First-principles data

## Mg2GeSnN4 in Pc
MACE-MPA-0 (machine-learned potential) results
volume: 13.3 Å3/atom

## δ-WN
PBE results
volume: 10.4 Å3/atom
observed: volume 10.23 Å³/atom (diffraction)

## Mo in Im-3m
PBEsol results
volume: 15.3 Å3/atom
observed: volume 15.57 Å³/atom (diffraction)

## TaNbO₅ in P2₁/m, no. 11
MACE-MPA-0 (machine-learned potential) results
volume: 14.4 Å3/atom